| crystal | space group | case | measured | method | remark | result |
|---|---|---|---|---|---|---|
| crednerite MnCuO<sub>2</sub> | - | - | - | r2SCAN | - | isotropic shear modulus 45.0 GPa; elastic tensor component C<sub>12</sub> 60.2 GPa; elastic tensor component C<sub>33</sub> 400 GPa; elastic tensor component C<sub>44</sub> 29.3 GPa; elastic tensor component C<sub>66</sub> 44.5 GPa |
| WNa<sub>3</sub>O<sub>4</sub>Cl | P4/nmm | r²SCAN-relaxed geometry | - | HLE17 | - | calculated energy band gap 5.11 eV |
| FeB-type YPt | Pnma | - | formation enthalpy = -208 kJ/mol (powder, direct synthesis calorimetry at 1473 K) | r2SCAN+D4 | - | E<sub>form</sub> -1.34 eV/atom |
| Ti<sub>2</sub>Na<sub>2</sub>As<sub>2</sub>O | I4/mmm | - | - | PBE | - | mean atomic volume 18.2 A^3/atom |
| HgCs<sub>2</sub>Cl<sub>4</sub> | Pnma | - | volume = 35.38 Å³/atom (diffraction) | BEEF-vdW | - | mean atomic volume 39.9 A^3/atom |
| Gd2O3 | Ia-3 | - | - | BEEF-vdW | - | net magnetization 0.00 μB/atom |
| scacchite (MnCl2) | R-3m | - | - | MS2 | - | calculated direct gap E<sub>g</sub>^dir 3.07 eV |
| Zn<sub>2</sub>P<sub>2</sub>S<sub>6</sub> | C2/m | geometry: r2SCAN-rVV10 | - | PBEsol-1/2 | - | calculated direct gap E<sub>g</sub>^dir 3.26 eV |
| fluorite-type Ga<sub>2</sub>Au | - | - | - | r2SCAN+D3 | - | compression modulus 96 GPa |
| TiCl<sub>4</sub> | P2<sub>1</sub>/c | - | - | HSE06 | it relaxed far from the starting structure | E<sub>form</sub> -1.74 eV/atom |
| CeB6 | Pm-3m | - | volume = 10.14 Å³/atom (298 K, diffraction) | optB86b-vdW | - | mean atomic volume 9.9 A^3/atom |
| tetragonal BiOI | P4/nmm | - | band gap = 1.71 eV (powder, optical absorption edge) | r2SCAN+D4 | - | calculated energy band gap 1.92 eV |
| Bi2Mo3O12 | P21/c | - | - | PBE+D3 | D3 may have made this false; it relaxed far from the starting structure | ion-clamped dielectric constant 5.29 |
| Mn3Al2Si3O12 | Ia-3d | - | - | r2SCAN+rVV10 | in its own antiferromagnetic order | net magnetization 0.00 μB/atom |
| calcite-type CMnO3 | - | - | volume = 10.32 Å³/atom (diffraction) | r2SCAN+D4 | - | mean atomic volume 10.2 A^3/atom |
| Rh<sub>2</sub>GdSi<sub>2</sub> | I4/mmm | - | - | vdW-DF-cx | - | mean atomic volume 16.2 A^3/atom |
| thenardite-type Cd<sub>2</sub>SiO<sub>4</sub> | - | - | a = 6.011 Å (single crystal, single-crystal X-ray diffraction, on the paper's own axes) | LAK | - | cell parameter a 6.068 Å; b-axis lattice constant 9.919 Å; cell length c 11.980 Å |
| Li2ZrF6 | P-31m | - | - | PBE0 | - | calculated direct gap E<sub>g</sub>^dir 10.03 eV |
| orthorhombic LaGaO3 | Pnma | - | - | r2SCAN | - | ion-clamped dielectric constant 4.62 |
| rock-salt EuTe | Fm-3m | - | volume = 35.68 Å³/atom (diffraction) | PBE0 | - | mean atomic volume 36.5 A^3/atom |
| Zr<sub>2</sub>Nd<sub>2</sub>O<sub>7</sub> | Fd-3m | - | formation enthalpy = -4122 kJ/mol (298 K) | SCAN | - | E<sub>form</sub> -3.79 eV/atom |
| Mo<sub>2</sub>Zr Laves phase | - | - | formation enthalpy = -0.06011 eV/atom (powder, high-temperature direct synthesis calorimetry) | BLYP | - | E<sub>form</sub> -0.16 eV/atom |
| rock-salt RbH | Fm-3m | - | volume = 27.50 Å³/atom (diffraction) | revPBE | - | mean atomic volume 29.7 A^3/atom |
| Mn3O4 | I41/amd | - | a = 5.76, c = 9.44 Å (hausmannite) | r2SCAN+D4 | - | cell parameter a 5.735 Å; cell length c 9.442 Å |